V substituting for Zr in monoclinic ZrO2 (space group P21/c) (1 in 8) was studied in DFT-HSE06 (remark: doubtful: differences from other cells or methods may come from unequal k-meshes, smearings or other settings), where its largest local magnetic moment (spin contribution) equals 0.814 Bohr magnetons.
Within PBEsol+U, a copper dopant on a chromium site in CrSnO2 (space group P63/mmc) (on 1 of 8 sublattice sites) is found to have a largest local magnetic moment (spin contribution) of 3.052 Bohr magnetons.
Within DFT-HSE06, the (100) face of LiSr2RuO6 (space group I4/m) (5.4 Å thick layer) is found to have a largest local magnetic moment (spin contribution) of 1.012 Bohr magnetons.
In the lab, Ca3Co2O6 (R-3c) shows an ordered moment of 5.1 μB (rhombohedral, single crystal, for Co, single-crystal magnetization). Within r2SCAN+rVV10, Ca3Co2O6 (space group R-3c) is found to have a largest local magnetic moment (spin contribution) of 2.909 Bohr magnetons.